Calculations on ordered Si0.25Ge0.75O2 (space group C2) (-2.4% biaxial strain in the (010) plane, other dimensions held) with DFT-PBE yield a mean NN distance of 1.708 Å, a shortest Si–neighbor distance in the first coordination shell of 1.633 Å and a maximum first-shell Si–neighbour separation r_max of 1.634 Å.
Calculations on ScCdInO4 (space group R3m) with AM05 (remark: doubtful) yield a m_h* (harmonic average over directions) of 2.325 m_0.
With HSE06@PBE, we obtain for ordered Ge0.2Si0.8C (space group P3m1) (on the lattice of SnSi4C5) a calculated smallest direct gap of 3.880 eV.
With DFT-PBEsol, we obtain for InAlO3 (space group P63/mmc) (-0.5% biaxial strain in the (0001) plane) a mean atomic volume of 10.9 Å³ per atom.
With DFT (r2SCAN), we obtain for SrPbSn2O6 (space group I-42m) a unit-cell parameter a of 5.700 Å, a c of 8.263 Å, a volumetric mass density of 7.772 g/cm3 and a mean NN distance of 2.170 Å.
Calculations on diamond cubic Si (space group Fd-3m) with MS2 yield a mean atomic volume of 20.1 Å³ per atom. In experiments on Si (Fd-3m), the volume is 20.02 Å³/atom (298 K, diffraction).
With DFT-PBEsol, we obtain for CsRbGeBr3I3 (space group C2) a volumetric mass density of 4.597 g/cm3, a mean NN distance of 2.866 Å, a unit-cell parameter a of 10.78 Å, a length of lattice vector b of 11.09 Å, a c of 7.691 Å and a β (conventional cell) of 134.2 degrees.
With DFT-PBE, we obtain for YGa3O6 (space group R3) (-1% biaxial strain in the (0001) plane) a unit-cell parameter a of 5.196 Å, a c of 14.04 Å, a volumetric mass density of 5.979 g/cm3, a mean NN distance of 1.975 Å, a shortest Y–neighbor distance in the first coordination shell of 2.175 Å and a maximum first-shell Y–neighbour separation r_max of 2.385 Å.
Calculations on ordered Sc0.5Al0.25Ga0.25N (space group Cm) with DFT (LDA) yield a m_h* (harmonic average over directions) of 0.436 m_0.
Calculations on bcc Ti with DFT-PBEsol yield a mean atomic volume of 16.5 Å³ per atom. In the lab, Ti (Im-3m) shows a volume of 17.68 Å³/atom (298 K, diffraction).
Calculations on ordered Hg0.5Cd0.5S0.5Te0.5 (space group P3m1) (+0.75% uniaxial strain along [11-20]) with DFT-PBEsol yield a lowest optical phonon frequency at Γ (imaginary shown as negative) of 23.51 1/cm.
Calculations on BaReO3 (space group P63/mmc) with LDA (VWN) yield an electronic density of states near the Fermi level (within about 0.2 eV) of 0.486 states/eV per atom.
With MACE-MPA-0 (machine-learned potential), we obtain for ordered Mg0.5Zn0.5Se (space group Cm) a lowest optical phonon frequency at Γ (imaginary shown as negative) of 50.85 1/cm.
With PBE+D4, we obtain for SrZnAsF (space group P4/nmm) a calculated smallest direct gap of 0.722 eV.
With PET-OMat-S (machine-learned potential), we obtain for AgCuSn2 (space group P-6m2) a mean atomic volume of 21.7 Å³ per atom.
Calculations on LuMg2 (space group Fd-3m) with MACE-MPA-0 (machine-learned potential) yield a compression modulus of 41 GPa.
Calculations on fcc Ni (+1.6% uniaxial strain along [001]) with EAM (force field) yield an E_strained − E_unstrained of 1.193 meV/atom and a uniaxial stress (tension positive) of 2.284 GPa.
With HSE06@PBE, we obtain for ordered In0.25Ga0.75S (space group P3m1) (+3% uniaxial strain along [1-100]) a calculated smallest direct gap of 1.728 eV.
With DFT-PBE, we obtain for TiMnAl (space group Amm2) a largest local magnetic moment (spin contribution) of 1.680 μ_B.
With DFT-PBEsol, we obtain for ZrSi (space group Cmmm) a volumetric mass density of 5.661 g/cm3, a mean NN distance of 2.737 Å, a unit-cell parameter a of 3.877 Å, a length of lattice vector b of 4.672 Å, a c of 3.864 Å and a minimum pair distance r_min around Zr sites of 2.737 Å. Experimentally, ZrSi (FeB type, Pnma) has a density of 5.65 g/cm³ (x-ray).
Calculations on NbWV2O8 (space group Imm2) with DFT-PBEsol yield a net spin moment of 0.35 μ_B/atom.
Calculations on FeCoPdNi (space group Pmmm) (-3% uniaxial strain along [100]) with DFT-PBEsol yield a unit-cell parameter a of 3.452 Å, a length of lattice vector b of 3.642 Å, a c of 3.722 Å, a volumetric mass density of 9.930 g/cm3, a mean NN distance of 2.509 Å and a shortest Fe–neighbor distance in the first coordination shell of 2.509 Å.
Calculations on Ag2In (space group P63/mmc) with optB88-vdW yield an electronic density of states near the Fermi level (within about 0.2 eV) of 0.271 states/eV per atom.
With DFT-PBE, we obtain for CuIn2 (space group Amm2) (at 0.5 GPa) an electronic density of states near the Fermi level (within about 0.2 eV) of 0.394 states/eV per atom.